## CdCN2 (R-3m)
r2SCAN+D3(BJ)-ATM results
cell volume per atom: 13.1 Å³/atom
measured: volume 13.10 Å³/atom (diffraction)

## trigonal TiMo3S4Te4 (No. 156), -1% strain applied along the [11-20] axis
r2SCAN+D3(BJ) results
cell volume per atom: 21.7 Å³/atom

## Nb5Hf (C2/m), -0.5% uniaxial strain along [100]
HSE12s+SOC results
cell volume per atom: 18.6 Å³/atom

## CsInF3 (Fm-3m)
SevenNet-0 (machine-learned potential) results
cell volume per atom: 21.7 Å³/atom